Calculated properties

With GGA-PBEsol, we obtain for Al2BGaP4 (P3m1) (remark: without LO-TO splitting) a top zone-centre optical mode of 692 cm⁻¹.

Calculations on Z phase (CrNTa) with LDA (remark: without LO-TO splitting) yield a top zone-centre optical mode of 606 cm⁻¹.

Calculations on Al3As7GaIn3 (R3m) with PET-MAD-S 1.6 (machine-learned potential) (remark: without LO-TO splitting) yield a top zone-centre optical mode of 375 cm⁻¹.

Calculations on CuPdV3 (I4mm) with PET-OMat-S (machine-learned potential) (remark: without LO-TO splitting) yield a top zone-centre optical mode of 299 cm⁻¹.

With HSE06, we obtain for NTi (biaxial ε_∥ = -1%, (111) plane) (remark: without LO-TO splitting) a top zone-centre optical mode of 566 cm⁻¹.

With GGA-PBEsol, we obtain for BaKNaSn (F-43m) (remark: without LO-TO splitting) a top zone-centre optical mode of 136 cm⁻¹.

Calculations on CHf3O2 (Immm) with CHGNet 0.3.0 (machine-learned potential) (remark: without LO-TO splitting) yield a top zone-centre optical mode of 609 cm⁻¹.

With SevenNet-0+D3(BJ) (machine-learned potential), we obtain for BiCl6Ga (P312) (remark: without LO-TO splitting) a top zone-centre optical mode of 263 cm⁻¹.

Calculations on Ge3S5Se (Cm) with rVV10 (remark: without LO-TO splitting) yield a top zone-centre optical mode of 350 cm⁻¹.

With BEEF-vdW, we obtain for AgAsCa2 (Fm-3m) (remark: without LO-TO splitting) a top zone-centre optical mode of 173 cm⁻¹.

Calculations on AgAu2In6Ni3 (R-3) (biaxial ε_∥ = +4.5%, (0001) plane) with PET-MAD-S 1.6 (machine-learned potential) (remark: without LO-TO splitting) yield a top zone-centre optical mode of 230 cm⁻¹.

Calculations on InS (C2/m) with rVV10 (remark: without LO-TO splitting) yield a top zone-centre optical mode of 287 cm⁻¹. Measurements on InS (Pnnm) find a highest zone-centre phonon of 317.6 cm⁻¹ (single crystal, 300 K, Raman scattering).

With SevenNet-l3i5 (machine-learned potential), we obtain for Tl3TeBr (C2/m) (-3% biaxial strain in the (100) plane) (remark: without LO-TO splitting) a top zone-centre optical mode of 102 cm⁻¹.

Calculations on Au2ZnSiTe4 (I-4) with r²SCAN (remark: without LO-TO splitting) yield a top zone-centre optical mode of 325 cm⁻¹.

Calculations on Sr2CaMoO6 (C2/m) with SevenNet-0+D3(BJ) (machine-learned potential) (remark: without LO-TO splitting) yield a top zone-centre optical mode of 760 cm⁻¹.

Calculations on Ag3CuTi2 (P-6m2) (biaxial ε_∥ = -0.75%, (11-20) plane) with GGA-PBEsol (remark: without LO-TO splitting) yield a top zone-centre optical mode of 239 cm⁻¹.

Calculations on ZrAgGa2 (P4/mmm) (-1.5% biaxial strain in the (001) plane) with PET-OMAD-S (machine-learned potential) (remark: without LO-TO splitting) yield a top zone-centre optical mode of 223 cm⁻¹.

Calculations on GaIn2N5Y2 (R-3m) with GGA-PBEsol (remark: without LO-TO splitting) yield a top zone-centre optical mode of 577 cm⁻¹.

With GGA-PBEsol, we obtain for NbO4Sc (C2/c) (remark: without LO-TO splitting) a top zone-centre optical mode of 797 cm⁻¹.

With GGA-PBEsol, we obtain for LiRh2Al (Fm-3m) (on the lattice of MnRh2Al) (remark: without LO-TO splitting) a top zone-centre optical mode of 435 cm⁻¹.

With AIREBO (force field), we obtain for cubic diamond (C) (under +3.38% shear between [001] and [110]) (remark: without LO-TO splitting) a top zone-centre optical mode of 1671 cm⁻¹. Experiment gives unstrained C (diamond, Fd-3m) a highest zone-centre phonon of 1332 cm⁻¹ (single crystal, T2g, Raman).

Calculations on cubic BaFeO3 (biaxial ε_∥ = +1.2%, (111) plane) with GGA-PBEsol (remark: without LO-TO splitting) yield a top zone-centre optical mode of 441 cm⁻¹.

Calculations on AgFRaS (P4/nmm) with GGA-PBEsol (remark: without LO-TO splitting) yield a top zone-centre optical mode of 278 cm⁻¹.

With GGA-PBEsol, we obtain for F6GeLiRb (P312) (under +1.2% shear between [0001] and [1-100]) (remark: without LO-TO splitting) a top zone-centre optical mode of 585 cm⁻¹.